First-principles data

Compound	Symmetry	Method	Result	expt.
ZnTiCTe	R3m	PBE	elastic modulus C44 6.89 GPa	-
In3GaP2As2	P-4m2	PET-OMAD-S (machine-learned potential)	elastic modulus C44 39.16 GPa; Poisson's ratio νH in the Hill approximation 0.295; empirically estimated Vickers hardness 4.433 GPa; longitudinal wave velocity of the polycrystalline aggregate 4.440 km s⁻¹; polycrystalline transverse sound velocity 2.395 km s⁻¹; Debye temperature (elastic) 270.8 K	-
caesium tetrafluoroaluminate (CsAlF4)	I-4m2	SevenNet-l3i5 (machine-learned potential)	elastic modulus C44 1.70 GPa; Poisson's ratio νH in the Hill approximation 0.391; longitudinal wave velocity of the polycrystalline aggregate 2.359 km s⁻¹; polycrystalline transverse sound velocity 1.000 km s⁻¹; Debye temperature (elastic) 122.2 K	-
ordered In0.5Ga0.5Se0.5Te0.5	R3m	SevenNet-0+D3(BJ) (machine-learned potential)	elastic modulus C44 5.05 GPa	-
Pt	Fm-3m	PBE	elastic modulus C44 61.46 GPa; Poisson's ratio νH in the Hill approximation 0.400; longitudinal wave velocity of the polycrystalline aggregate 3.933 km s⁻¹; polycrystalline transverse sound velocity 1.604 km s⁻¹; Debye temperature (elastic) 216.3 K	C44 = 76.5 GPa (fcc), Poisson's ratio = 0.38 (polycrystal, 295 K), longitudinal speed of sound = 4.131 km/s (298 K, quasi-isotropic), transverse speed of sound = 1730 m/s, or 1.73 km/s (293 K), Debye temperature = 229 K
ordered Mg0.5Cd0.5Sc2O4	F-43m	PBEsol	elastic modulus C44 82.69 GPa; Poisson's ratio νH in the Hill approximation 0.315; longitudinal wave velocity of the polycrystalline aggregate 7.514 km s⁻¹; polycrystalline transverse sound velocity 3.905 km s⁻¹; Debye temperature (elastic) 561.7 K	-
aluminium phosphide (AlP)	R-3m	GFN1-xTB (tight binding)	elastic modulus C44 25.81 GPa; Poisson's ratio νH in the Hill approximation 0.298; empirically estimated Vickers hardness 3.927 GPa; longitudinal wave velocity of the polycrystalline aggregate 6.545 km s⁻¹; polycrystalline transverse sound velocity 3.509 km s⁻¹; Debye temperature (elastic) 411.5 K	AlP (F-43m): Debye temperature = 687 K (300 K); AlP (zincblende, F-43m): Knoop hardness = 500 kgf/mm² (300 K)
MgCdHgS3	P3m1	PET-MAD-S 1.6 (machine-learned potential)	elastic modulus C44 14.10 GPa; Poisson's ratio νH in the Hill approximation 0.375; longitudinal wave velocity of the polycrystalline aggregate 4.014 km s⁻¹; polycrystalline transverse sound velocity 1.793 km s⁻¹; Debye temperature (elastic) 206.7 K	-
Ba2HfTe4	I4/mmm	PET-OMat-S (machine-learned potential)	elastic modulus C44 11.35 GPa	-
ordered Mg0.5Zn0.5S0.5Se0.5	P3m1	PET-MAD-S 1.6 (machine-learned potential)	elastic modulus C44 19.99 GPa; Poisson's ratio νH in the Hill approximation 0.321; longitudinal wave velocity of the polycrystalline aggregate 5.005 km s⁻¹; polycrystalline transverse sound velocity 2.570 km s⁻¹; Debye temperature (elastic) 302.4 K	-
TiMo2	I4/mmm	PET-OMat-S (machine-learned potential)	elastic modulus C44 46.17 GPa; Poisson's ratio νH in the Hill approximation 0.357; longitudinal wave velocity of the polycrystalline aggregate 5.665 km s⁻¹; polycrystalline transverse sound velocity 2.670 km s⁻¹; Debye temperature (elastic) 356.2 K	-
AuCu9In2	P3m1	SevenNet-l3i5 (machine-learned potential)	elastic modulus C44 32.18 GPa	-